DFT results

| formula | symmetry | case | theory | remark | energy of formation [eV/atom] | measured |
|---|---|---|---|---|---|---|
| MgZnO2 | #156 | - | PBEsol | - | -2.08 | - |
| TaNbMoWSe8 | #25 | - | rev-vdW-DF2 | - | -0.72 | - |
| ZrSnSe4 | #10 | nanosheet, 1 layer thick | vdW-DF-cx | doubtful: it includes the strain energy of another functional's geometry | -0.72 | - |
| Ca3LaSn2 | #164 | - | r2SCAN | - | -0.71 | - |
| rock salt cadmium telluride | #225 | - | MACE-MPA-0 (machine-learned potential) | - | -0.31 | CdTe (zincblende, F-43m): formation enthalpy = -100.5 kJ/mol (298.15 K) |
| NbTiN2 | #156 | - | PBE | - | -1.06 | - |
| Hg6ZnSeTe6 | R3m | - | MACE-MPA-0 (machine-learned potential) | - | -0.23 | - |
| Li2SiO3 | Cmc21 | - | PW91 | - | -2.53 | formation enthalpy = -1648.1 kJ/mol (298 K) |
| Sc3Al2InN6 | #8 | - | vdW-DF2 | - | -1.43 | - |
| K2SbNbO6 | #225 | - | r2SCAN | doubtful: it includes the strain energy of another functional's geometry | -2.28 | - |
| In3Ga3S2Se4 | Cm | sheet, 1 layer | PBE+D3(BJ) | - | -0.49 | - |
| CdZnCl4 | C2/m | - | PBE+D3(BJ) | - | -1.20 | - |
| MgZnSc4Se8 | F-43m | - | PET-OMat-S (machine-learned potential) | - | -1.49 | - |
| Cd2ZnS2Se | #8 | - | LDA | - | -0.69 | - |
| Al3GaSe4 | #121 | - | PBEsol | - | -0.37 | - |
| LuNbSe6 | #6 | - | PBE+D3(BJ) | - | -0.86 | - |
| TiSnGe4O12 | #5 | - | vdW-DF-C09 | - | -1.86 | - |
| KLiAg6Se4 | Cm | - | PBE+D3 | doubtful: it includes the strain energy of another functional's geometry | -0.32 | - |
| TaNbO5 | #2 | - | PBE | doubtful: it includes the strain energy of another functional's geometry | -2.76 | - |
| TiTaSi4 | #11 | - | PET-MAD-S 1.6 (machine-learned potential) | - | -0.45 | - |
| TeSe7 | #221 | - | LDA | doubtful: it includes the strain energy of another functional's geometry | 0.09 | - |
| α-CdSO4 | Pmn21 | - | PBEsol | - | -1.44 | formation enthalpy = -926.17 kJ/mol (298 K) |
| HfTiSi2 | #11 | - | PBE | doubtful: it includes the strain energy of another functional's geometry | -0.78 | - |
| Pd4Te3SeS4 | P1 | - | PBEsol | - | -0.28 | - |
| CoNiGeSi | #11 | - | MACE-MPA-0 (machine-learned potential) | - | -0.39 | - |
| InAg3 | #139 | - | optB88-vdW | - | -0.02 | - |
| In2PAs | Pmn21 | - | SCAN | doubtful: it includes the strain energy of another functional's geometry | -0.34 | - |
| β-silicon nitride | - | - | RPBE | doubtful: it includes the strain energy of another functional's geometry | -0.99 | formation enthalpy = -828 kJ/mol (powder, 298.15 K, fluorine combustion calorimetry) |
| La2YLuO6 | P3m1 | - | WC | doubtful: it includes the strain energy of another functional's geometry | -3.58 | - |
| Ti2PtPdSi2 | #31 | - | MACE-MPA-0 (machine-learned potential) | - | -0.94 | - |
| Mg3ZnCdO5 | #10 | - | PBE | - | -2.02 | - |
| In10Al2AsPSb10 | #1 | - | MS2 | doubtful: it includes the strain energy of another functional's geometry | -0.10 | - |